Al5InAs6 (space group P31m) by PET-OMAD-S (machine-learned potential) → volume 23.7 Å³ per atom
In3Ga2AlP6 (space group Cm) by PBEsol → hole mass (harmonic mean over directions) 0.196 m_e
MoHg7 (space group Fm-3m) by PBEsol → calculated band gap 0.00 eV
Gd2Fe15Co2 (space group R-3m) by PBE+U → largest spin moment on one atom 7.080 μB
Mg6ZnO7 (space group R-3m) by HSE06 → calculated smallest direct gap 5.376 eV
CdHgZn2S4 (space group P3m1), biaxial ε∥ = +2%, (10-10) plane by GW (G₀W₀@PBE) → calculated smallest direct gap 1.269 eV
PdP6H12O4 (space group C2/m) by revTPSS (remark: doubtful: it includes the strain energy of another functional's geometry) → energy of formation -0.38 eV per atom
B11 ZrAg, -1.5% (100) biaxial strain, out-of-plane dimension fixed by LDA → density of states within about 0.2 eV of the Fermi level 0.542 states/eV per atom, mean Fermi velocity 5.124 10⁵ m/s, energy relative to the unstrained cell 7.977 meV/atom, mean in-plane stress, positive in tension -4.621 GPa
CsCl-type MnHg by PBE → density of states within about 0.4 eV of the Fermi level 0.608 states/eV per atom, largest spin moment on one atom 3.816 μB [experiment: ordered moment = 3.7 μB (powder, for Mn, neutron diffraction)]
Na2NiInF7 (space group Imma) by PBE+U → lattice constant a 7.508 Å, lattice constant b 10.66 Å, lattice constant c 7.671 Å
Zn3SeTe2 (space group P3m1) by PBEsol → energy of formation -0.46 eV per atom
HgCd2ZnO4 (space group P3m1) by MACE-MPA-0 (machine-learned potential) → shear modulus (Hill average) 17.45 GPa, Young's modulus (Hill average) 49.20 GPa, elastic constant C11 107.9 GPa, elastic constant C12 73.00 GPa, elastic constant C13 78.46 GPa, elastic constant C33 161.6 GPa
SrAl2TiO6 (space group P4/mmm) by MACE-MPA-0 (machine-learned potential) → elastic constant C44 89.60 GPa, Poisson's ratio (Hill average) 0.261, longitudinal speed of sound in a polycrystal 8.311 km/s, transverse speed of sound in a polycrystal 4.724 km/s, elastic Debye temperature 722.5 K
KLaTi2O6 (space group Amm2) by SevenNet-0 (machine-learned potential) → lowest optical phonon at the zone centre (negative if imaginary) 58.25 cm⁻¹
yttrium tantalate (space group I-4m2) by MS2 (remark: doubtful: it includes the strain energy of another functional's geometry) → energy of formation -3.22 eV per atom [experiment: YTaO4 (M' monoclinic, P2/c): formation enthalpy = -2067 kJ/mol (powder, 298 K, oxide melt solution calorimetry with literature oxide enthalpies)]
ilmenite-type MnNiO3 by PBE (remark: not the ground state) → net moment 1.00 μB per atom [experiment: saturation moment per atom = 0.14 μB (ilmenite, approximate, per formula unit)]